How well do first-principles methods describe C8H5ClN2O6 (P-1)?

Volume: calculated: rVV10 11 Å³/atom; r²SCAN+rVV10 10.79 Å³/atom; r²SCAN+D3(BJ) 10.83 Å³/atom | measured: 11.34 Å³/atom (93 K, diffraction)